Computed values

## inverse perovskite La<sub>3</sub>InN
PBE results
volumetric mass density: 6.679 g/cm³
mean distance to the closest neighbouring atom: 2.782 Å
unit cell dimension a: 5.138 Å
average La-site bond length (2 nearest neighbors): 2.569 Å
measured: density = 6.821 g/cm³ (cubic, calculated from X-ray lattice parameter), a = 5.102 Å (single crystal, single-crystal diffraction)

## monoclinic molybdenum vanadium sulfide MoV<sub>3</sub>S<sub>8</sub> [C2/m, No. 12]
r2SCAN results
volumetric mass density: 4.197 g/cm³
mean distance to the closest neighbouring atom: 2.325 Å
unit cell dimension a: 10.53 Å
b: 6.393 Å
cell length c: 5.941 Å
conventional-cell β: 90.52 deg

## orthorhombic ordered NaCl<sub>0.5</sub>Br<sub>0.5</sub> [Amm2, No. 38]
PBEsol results
volumetric mass density: 2.601 g/cm³
mean distance to the closest neighbouring atom: 2.839 Å
unit cell dimension a: 3.981 Å
b: 3.738 Å
cell length c: 13.84 Å
mean first-shell distance at the Na site: 3.114 Å

## cubic cadmium zinc gallium oxide CdZnGa<sub>4</sub>O<sub>8</sub> [F-43m, No. 216], +2% uniaxial strain along [001]
PBEsol results
volumetric mass density: 6.312 g/cm³
mean distance to the closest neighbouring atom: 2.002 Å
min. Ga–1NN distance: 1.980 Å
longest Ga–X distance (X = first-shell neighbor): 2.056 Å
mean lateral strain ε<sub>lat</sub>: -0.785 %

## alpha-cristobalite silicon(IV) oxide [P4<sub>1</sub>2<sub>1</sub>2, No. 92]
PBEsol results
volumetric mass density: 2.257 g/cm³
mean distance to the closest neighbouring atom: 1.620 Å
unit cell dimension a: 5.025 Å
cell length c: 7.002 Å
shortest Si–X distance (X any atom): 1.620 Å
measured: density = 2.3 g/cm³ (cristobalite, listed as specific gravity), a = 4.969, c = 6.925 Å (α-cristobalite)

## orthorhombic SrHgPI [Pmm2, No. 25]
PBE results
volumetric mass density: 5.197 g/cm³
mean distance to the closest neighbouring atom: 2.856 Å
unit cell dimension a: 4.597 Å
b: 6.088 Å
cell length c: 5.093 Å
average I-site bond length (6 nearest neighbors): 3.506 Å

## rocksalt rubidium chloride [Fm-3m, No. 225], -1.5% biaxial strain in the (001) plane
PBEsol results
volumetric mass density: 2.942 g/cm³
mean distance to the closest neighbouring atom: 3.223 Å
min. Rb–1NN distance: 3.223 Å
longest Rb–X distance (X = first-shell neighbor): 3.286 Å
relative change in the (001) interplanar spacing: 0.416 %
measured: unstrained RbCl (Fm-3m): density = 2.8222 g/cm³ (single crystal, 222 K)

## hexagonal manganese monoantimonide [P6<sub>3</sub>/mmc, No. 194]
PBEsol results
volumetric mass density: 7.810 g/cm³
mean distance to the closest neighbouring atom: 2.676 Å
unit cell dimension a: 3.990 Å
cell length c: 5.450 Å
average Sb-site bond length (6 nearest neighbors): 2.676 Å
measured: density = 6.9 g/cm³ (hexagonal, 298 K), a = 4.15, c = 5.78 Å (NiAs type)

## monoclinic InAl<sub>3</sub>B<sub>2</sub>N<sub>6</sub> [Cm, No. 8]
rev-vdW-DF2 results
volumetric mass density: 3.546 g/cm³
mean distance to the closest neighbouring atom: 1.669 Å
unit cell dimension a: 14.53 Å
b: 2.803 Å
cell length c: 7.987 Å
conventional-cell β: 119.8 deg

## Heusler TiFe<sub>2</sub>Sn, -0.8% biaxial strain in the (001) plane
r2SCAN results
volumetric mass density: 8.672 g/cm³
mean distance to the closest neighbouring atom: 2.587 Å
min. Ti–1NN distance: 2.587 Å
longest Ti–X distance (X = first-shell neighbor): 2.587 Å
relative change in the (001) interplanar spacing: 0.538 %

## tetragonal praseodymium oxide iodide [P4/nmm, No. 129]
PBE results
volumetric mass density: 5.641 g/cm³
mean distance to the closest neighbouring atom: 2.715 Å
unit cell dimension a: 4.059 Å
cell length c: 10.14 Å
average I-site bond length (18 nearest neighbors): 4.119 Å
measured: a = 4.085, c = 9.162 Å (PbFCl type)

## InGaSb2 [Cm]
PBE results
volumetric mass density: 5.353 g/cm³
mean distance to the closest neighbouring atom: 2.742 Å
unit cell dimension a: 16.83 Å
b: 4.533 Å
cell length c: 7.852 Å
conventional-cell β: 117.6 deg

## orthorhombic SrCdS<sub>2</sub>O<sub>8</sub> [Amm2, No. 38]
PBEsol results
volumetric mass density: 4.084 g/cm³
mean distance to the closest neighbouring atom: 1.638 Å
unit cell dimension a: 7.140 Å
b: 7.048 Å
cell length c: 6.337 Å
average Sr-site bond length (8 nearest neighbors): 2.514 Å

## rhombohedral zirconium tantalum niobium nitride Zr<sub>3</sub>Ta<sub>2</sub>Nb<sub>2</sub>N<sub>7</sub> [R3m, No. 160]
PBE results
volumetric mass density: 9.618 g/cm³
mean distance to the closest neighbouring atom: 2.229 Å
unit cell dimension a: 3.184 Å
cell length c: 54.25 Å
average Zr-site bond length (6 nearest neighbors): 2.278 Å

## trigonal silver scandium oxide AgScO<sub>2</sub> [P3m1, No. 156]
LDA results
volumetric mass density: 5.356 g/cm³
mean distance to the closest neighbouring atom: 1.982 Å
unit cell dimension a: 3.431 Å
cell length c: 5.621 Å
average Sc-site bond length (4 nearest neighbors): 1.979 Å

## orthorhombic cobalt nickel silicide CoNiSi<sub>2</sub> [Pmn2<sub>1</sub>, No. 31]
PBEsol results
volumetric mass density: 6.222 g/cm³
mean distance to the closest neighbouring atom: 2.256 Å
unit cell dimension a: 3.135 Å
b: 5.170 Å
cell length c: 5.725 Å
average Si-site bond length (8 nearest neighbors): 2.386 Å

## monoclinic tungsten palladium silicide WPdSi [Cm, No. 8]
r2SCAN results
volumetric mass density: 12.19 g/cm³
mean distance to the closest neighbouring atom: 2.520 Å
unit cell dimension a: 9.586 Å
b: 2.785 Å
cell length c: 13.49 Å
conventional-cell β: 105.7 deg

## CoAuSb4 [C2/m]
rev-vdW-DF2 results
volumetric mass density: 9.001 g/cm³
mean distance to the closest neighbouring atom: 2.785 Å
unit cell dimension a: 12.62 Å
b: 3.108 Å
cell length c: 7.303 Å
conventional-cell β: 106.8 deg

## tetragonal barium lead tin oxide Ba<sub>2</sub>PbSnO<sub>6</sub> [P4/mmm, No. 123]
PBEsol results
volumetric mass density: 7.724 g/cm³
mean distance to the closest neighbouring atom: 2.254 Å
unit cell dimension a: 4.213 Å
cell length c: 8.436 Å
average Pb-site bond length (6 nearest neighbors): 2.131 Å

## cubic zinc hafnium oxide Zn<sub>2</sub>HfO<sub>4</sub> [Fd-3m, No. 227]
PBE results
volumetric mass density: 7.356 g/cm³
mean distance to the closest neighbouring atom: 2.030 Å
unit cell dimension a: 8.768 Å
average Hf-site bond length (4 nearest neighbors): 1.985 Å

## fcc calcium metal
PBE results
volumetric mass density: 1.576 g/cm³
mean distance to the closest neighbouring atom: 3.909 Å
unit cell dimension a: 5.528 Å
average Ca-site bond length (12 nearest neighbors): 3.909 Å
measured: density = 1.55 g/cm³ (α, 300 K), a = 5.56 Å (α, fcc, 298 K)

## rhombohedral ordered ZnS<sub>0.2</sub>Te<sub>0.8</sub> [R3m, No. 160]
PBE results
volumetric mass density: 5.229 g/cm³
mean distance to the closest neighbouring atom: 2.577 Å
unit cell dimension a: 4.279 Å
cell length c: 52.23 Å
average Zn-site bond length (4 nearest neighbors): 2.620 Å

## tetragonal intermetallic Ni<sub>3</sub>Hg<sub>2</sub>Ga [P4/mmm, No. 123]
PBE results
volumetric mass density: 12.19 g/cm³
mean distance to the closest neighbouring atom: 2.620 Å
unit cell dimension a: 2.993 Å
cell length c: 9.840 Å
average Hg-site bond length (14 nearest neighbors): 2.918 Å

## GaSc4N5 [I4/m]
PBEsol results
volumetric mass density: 4.866 g/cm³
mean distance to the closest neighbouring atom: 2.203 Å
unit cell dimension a: 7.002 Å
cell length c: 4.448 Å
average Ga-site bond length (6 nearest neighbors): 2.211 Å

## cubic molybdenum gallium telluride Mo<sub>4</sub>GaTe<sub>8</sub> [F-43m, No. 216], +2% biaxial strain in the (001) plane
PBE results
volumetric mass density: 7.226 g/cm³
mean distance to the closest neighbouring atom: 2.654 Å
min. Mo–1NN distance: 2.644 Å
longest Mo–X distance (X = first-shell neighbor): 3.103 Å
relative change in the (001) interplanar spacing: -1.580 %

## cubic neodymium monosulfide [Fm-3m, No. 225], +1% biaxial strain in the (001) plane
PBE results
volumetric mass density: 5.950 g/cm³
mean distance to the closest neighbouring atom: 2.885 Å
min. S–1NN distance: 2.885 Å
longest S–X distance (X = first-shell neighbor): 2.920 Å
relative change in the (001) interplanar spacing: -0.240 %
measured: unstrained NdS (cubic, Fm-3m): density = 6.36 g/cm³

## hexagonal titanium(IV) oxide [P6<sub>3</sub>/mmc, No. 194]
r2SCAN results
volumetric mass density: 1.816 g/cm³
mean distance to the closest neighbouring atom: 1.810 Å
unit cell dimension a: 5.915 Å
cell length c: 9.643 Å
average Ti-site bond length (4 nearest neighbors): 1.810 Å
measured: TiO2 (phase not stated): density = 4.25 g/cm³ (theoretical density)

## rhombohedral TaVCSi [R3m, No. 160]
PBE results
volumetric mass density: 8.718 g/cm³
mean distance to the closest neighbouring atom: 2.226 Å
unit cell dimension a: 3.038 Å
cell length c: 19.44 Å
average V-site bond length (3 nearest neighbors): 2.027 Å

## tetragonal CuSn<sub>2</sub>SbBr<sub>8</sub> [P4mm, No. 99]
rev-vdW-DF2 results
volumetric mass density: 4.589 g/cm³
mean distance to the closest neighbouring atom: 2.778 Å
unit cell dimension a: 5.412 Å
cell length c: 13.12 Å
mean first-shell distance at the Br site: 2.846 Å

## cubic perovskite barium lead oxide
PBEsol results
volumetric mass density: 8.221 g/cm³
mean distance to the closest neighbouring atom: 2.326 Å
unit cell dimension a: 4.296 Å
average Pb-site bond length (6 nearest neighbors): 2.148 Å
measured: density = 8.3 g/cm³ (perovskite), a = 4.273 Å (cubic perovskite)

## cubic vanadium(IV) sulfide [Pa-3, No. 205], +1% biaxial strain in the (001) plane
PBEsol results
volumetric mass density: 3.946 g/cm³
mean distance to the closest neighbouring atom: 2.380 Å
min. S–1NN distance: 2.380 Å
longest S–X distance (X = first-shell neighbor): 2.664 Å
relative change in the (001) interplanar spacing: -0.649 %

## trigonal ordered NbS<sub>1.5</sub>Se<sub>0.5</sub> [P3m1, No. 156]
rev-vdW-DF2 results
volumetric mass density: 4.984 g/cm³
mean distance to the closest neighbouring atom: 2.498 Å
unit cell dimension a: 3.354 Å
cell length c: 12.34 Å
average Nb-site bond length (6 nearest neighbors): 2.510 Å